First-principles data

When ZnTm2BaO5 (Pnma) is measured, the static permittivity is 16.1 (at 9.9 GHz).
Task: estimate the PBE0 result for orthorhombic ZnTm2BaO5 (Pnma).
Answer: εs 18.8

In the lab, BaHo2ZnO5 (Pnma) shows a static permittivity of 17.2 (ceramic, at 9.8 GHz).
Q: What does r2SCANh give for BaHo2ZnO5 (Pnma)?
A: The εs is 18.0.

In the lab, Cr2O3 (R-3c) shows a static permittivity of 13.3.
Q: What does DFT-LDA give for eskolaite (chromia)?
A: The εs is 20.3.

When CaS (Fm-3m) is measured, the static permittivity is 9.3.
Q: What does DFT-LDA give for rock-salt calcium sulfide?
A: The εs is 11.4.

As measured, CuCaP2O7 (P21/c) has a static permittivity of 7.33 (ceramic, at microwave frequency).
Q: What does BLYP give for monoclinic CuCaP2O7 (P21/c)?
A: The εs is 9.3.

In the lab, InP (F-43m) shows a static permittivity of 12.4 (300 K).
Q: What does GGA-PBEsol give for indium phosphide?
A: The εs is 14.4.

Experiment gives Ba(N3)2 (P21/m) a static permittivity of 7.7.
Q: What does r²SCAN give for monoclinic barium azide (P21/m)?
A: The εs is 6.9.

As measured, K2Mo3O10 (C2/c) has a static permittivity of 5.6 (ceramic, microwave, sintered at 520 C).
Q: What does r2SCAN+D3 give for monoclinic potassium trimolybdate (C2/c)?
A: The εs is 8.2.

Experiment gives Ba2GdNbO6 (I4/m) a static permittivity of 40 (Hakki-Coleman resonator).
Q: What does HSE give for Ba2GdNbO6 (I4/m)?
A: The εs is 50.3.

In experiments on LiGaO2 (Pna21), the static permittivity is 8.5 (for longitudinal-wave transducer element).
Task: estimate the PBE0 result for beta-lithium gallate.
Answer: εs 6.6

Experimentally, YInO3 (P63cm) has a static permittivity of 10 (295 K, impedance spectroscopy).
Q: What does GGA-PBEsol give for hexagonal yttrium indium oxide (P63cm)?
A: The εs is 13.3.

In the lab, CdSnP2 (I-42d) shows a static permittivity of 11.8 (chalcopyrite, 300 K, unpolarized, infrared).
Task: estimate the r2SCAN+D3 result for chalcopyrite CdSnP2 (I-42d).
Answer: εs 13.2

In experiments on Bi4Si3O12 (I-43d), the static permittivity is 13.3 (ceramic, at 15 GHz, tape sintered at 900 C).
Task: estimate the revPBE result for eulytite (bismuth orthosilicate).
Answer: εs 16.1

In the lab, ZnMoO4 (P-1) shows a static permittivity of 8.67 (ceramic, microwave frequency).
Task: estimate the PBE0 result for ZnMoO4 (P-1).
Answer: εs 9.1

Measurements on CaMgSi2O6 (C2/c) find a static permittivity of 10 (diopside).
Task: estimate the r²SCAN result for diopside (CaMgSi2O6) (C2/c).
Answer: εs 8.1

In experiments on Li2CO3 (C2/c), the static permittivity is 4.9 (291 K, at 0.2 MHz).
Task: estimate the GGA-PBE result for zabuyelite (lithium carbonate) (C2/c).
Answer: εs 5.5